Computed values

HSE06@PBE run on Cd2MgTe3 [P63mc] finished: theoretical lowest direct band-gap energy E_dir = 1.733 eV
PBE+D3(BJ) run on Ti2CS2 [I4/mmm], ε_biax = -1% in the (001) plane finished: lattice parameter a = 4.008 Å, mass per unit volume = 3.475 g/cm3, mean nearest-neighbour distance = 2.211 Å, smallest first-neighbour distance of carbon = 2.004 Å, distance from carbon to the furthest atom in its first coordination sphere = 2.004 Å, strain along the (001) plane normal = 1.109 %
rSCAN run on NbVO4 [P-421m], opposite spins on successive (100) layers finished: magnetic moment per atom = 0.0 μB/atom
PET-MAD-S 1.6 (machine-learned potential) run on InS, sheet finished: softest optical mode frequency at q = 0 (negative if unstable) = 38.98 1/cm
PBE+D3(BJ) run on ZnMg2Cl6 [C2/m], ε_biax = -2% in the (001) plane (remark: without LO-TO splitting) finished: highest optical phonon frequency at Γ = 346 1/cm
PBE+D3(BJ) run on ordered W0.5Mo0.5S2 [P-6m2], +1.2% uniaxial strain parallel to [11-20] finished: static dielectric constant κ = 12
PBEsol run on cobalt metal (Co) [Fd-3m] finished: magnetic moment per atom = 1.7 μB/atom [experiment: Co (hexagonal): saturation moment per atom 1.715 μB (saturation moment at 0 K)]
PBE run on ordered Sn0.5Si0.5O2 [R-3m] (remark: doubtful) finished: theoretical energy band gap = 2.6 eV
PBE run on rhombohedral Sb [R-3m], at 1 GPa (remark: doubtful: the k-mesh, or the interpolation on it, may be too coarse) finished: density of states within about 0.2 eV of the Fermi energy = 0.063 states/eV per atom
PBEsol run on CdI2-type palladium ditelluride, under an applied pressure of 8 GPa (remark: without LO-TO splitting) finished: highest optical phonon frequency at Γ = 210 1/cm
GFN1-xTB (tight binding) run on nevskite (BiSe) [P-3m1], -1.6% biaxial strain in the (0001) plane finished: atomic volume = 26 Å3/atom [experiment: unstrained BiSe (Fm-3m): volume 26.87 Å³/atom (diffraction)]
r2SCAN run on ZnCdMgO3 [P21] finished: electron band mass = 0.25 m_0
r2SCAN run on PbHgF6 [P4/mmm] (remark: doubtful: it includes the strain energy of another functional's geometry) finished: formation energy per atom = -1.8 eV/atom
r2SCAN+rVV10 run on gamma-indium(II) selenide, ε_biax = +1% in the (0001) plane finished: theoretical energy band gap = 0.6 eV [experiment: unstrained InSe (γ, R3m): band gap 1.25 eV (single crystal, 298 K, PL peak energy, exfoliated multilayer flake about 20 nm thick, photoluminescence)]
r2SCAN run on Au2Y [I4/mmm] (remark: without LO-TO splitting) finished: highest optical phonon frequency at Γ = 167 1/cm
PBE run on NaK2AsCl6 [Fm-3m], under an applied pressure of 2 GPa finished: atomic volume = 26 Å3/atom